Calculated properties

ScY$_{2}$LaO$_{6}$(010) (space group Cm, #8), 5.6 Å thin film | DFT (PBEsol) | calculated band gap: 2.6 eV
Ca$_{3}$SiO (space group Imma, #74) | HSEsol | calculated band gap: 0.6 eV [experimental value: band gap = 0.87 eV (powder, diffuse reflectance)]
ordered In$_{0.5}$Al$_{0.5}$Sb(11$\bar{2}$0) (space group R3m, #160), 4.5 Å thin film | HSE06@PBE | calculated band gap: 1.8 eV
LiI(110) (space group Fm$\bar{3}$m, #225), 4.2 Å thin film | GW (G0W0 from r²SCAN) (remark: doubtful) | calculated band gap: 7.0 eV [experimental value: bulk LiI (Fm-3m): band gap = 6.0 eV]
Ba2Sr4TiO8 (space group I4/mmm) | HSEsol | calculated band gap: 3.9 eV
Ga$_{2}$Se$_{5}$ (space group C2/m, #12) | HSE06+D3 | calculated band gap: 2.0 eV
TiRbSe$_{2}$, thin (001)-oriented layer, slab thickness of about 8 Å, indexed in the ordered cell, Se atoms nearest the surface replaced with S | HSE06 hybrid DFT | calculated band gap: 1.4 eV
Sr4HfTiO8 (space group Cmmm) | CAM-B3LYP | calculated band gap: 7.3 eV
Ga2TeSe (space group C2/m), sheet, 1 layer | HSE12 | calculated band gap: 2.6 eV [experimental value: GaTe0.5Se0.5 (alloy, monoclinic, C2/m): band gap = 1.8 eV (nanostructure, photoluminescence)]
CuPt$_{2}$ (space group I4$_{1}$/amd, #141) | r2SCAN meta-GGA | calculated band gap: 0.0 eV
Al$_{5}$Ga$_{2}$N$_{7}$ (space group C2/m, #12) | HSE06 hybrid DFT | calculated band gap: 4.5 eV
BaGaAl (space group P4/nmm), (100) surface, 8.9 Å film | optB88-vdW | calculated band gap: 0.0 eV
Zr$_{2}$Mg(10$\bar{1}$1) (space group C2/m, #12), 13.7 Å thin film | r²SCAN+SOC | calculated band gap: 0.0 eV
Zr$_{3}$C(11$\bar{2}$0) (space group R$\bar{3}$m, #166), 8.1 Å thin film | HSE06 hybrid DFT | calculated band gap: 0.0 eV
Mo$_{3}$NbS$_{4}$Se$_{4}$ (space group Cm, #8) | HSE06+D3(BJ) | calculated band gap: 0.0 eV
pyroxene ZnCaGe$_{2}$O$_{6}$(001), 5.2 Å thin film | EV93 | calculated band gap: 2.5 eV
Al$_{4}$Sc$_{5}$La (space group P4/mmm, #123) | vdW-DF3-opt2 | calculated band gap: 0.0 eV
Bi$_{2}$Mg$_{2}$Ba (space group I4/mmm, #139) | AM05 | calculated band gap: 0.2 eV
RbAuC2 (space group P4/mmm) | HSE06 hybrid DFT | calculated band gap: 3.1 eV
CoVGe (space group Pnma, #62) | PBEsol+DMFT | calculated band gap: 0.0 eV
ScHf3C2S2 (space group P3m1) | r2SCAN meta-GGA | calculated band gap: 0.0 eV
Mo$_{2}$C(11$\bar{2}$0) (space group R$\bar{3}$m, #166), 5.9 Å thin film | HSE06 hybrid DFT | calculated band gap: 0.0 eV [experimental value: bulk MoC0.5 (alloy, β, hexagonal, P63/mmc): band gap = 0 eV (a metal, no gap)]
Fr$_{2}$AsOF$_{5}$(100) (space group I4mm, #107), 6.4 Å thin film | HISS | calculated band gap: 6.1 eV
BiSnGa(110) (space group I4mm, #107), 12.2 Å thin film | HSE06 hybrid DFT | calculated band gap: 0.0 eV
Sn$_{2}$Nb(101) (space group I4/mcm, #140), 10.8 Å thin film | DFT (PBEsol) | calculated band gap: 0.0 eV [experimental value: bulk Sn2Nb (Fddd): band gap = 0 eV (a metal, no gap)]
CdO (space group Pm-3n), (111) surface, 3.6 Å film | N12 | calculated band gap: 1.8 eV [experimental value: CdO (Fm-3m): optical gap = 2.3 eV (undoped)]
ordered Mg$_{0.5}$Cd$_{0.5}$S(110) (space group Pmc2$_{1}$, #26), 14.1 Å thin film | HSE06 hybrid DFT | calculated band gap: 3.2 eV
NiPd$_{2}$Sb$_{6}$(10$\bar{1}$0) (space group P$\bar{3}$1m, #162), 22.9 Å thin film | HSE06 hybrid DFT | calculated band gap: 0.0 eV
AgSb (space group P2$_{1}$/m, #11) | HSEsol | calculated band gap: 0.0 eV
Cr$_{2}$LuLaCSi$_{2}$ (space group Cmcm, #63) | HSE06 hybrid DFT | calculated band gap: 0.0 eV
K$_{4}$Mg$_{4}$As$_{2}$BiSb (space group I4mm, #107) | optB86b-vdW | calculated band gap: 0.8 eV
Al$_{3}$Pd$_{2}$PtZr$_{3}$(10$\bar{1}$0) (space group P$\bar{6}$2m, #189), 11.9 Å thin film | HSE06 hybrid DFT | calculated band gap: 0.0 eV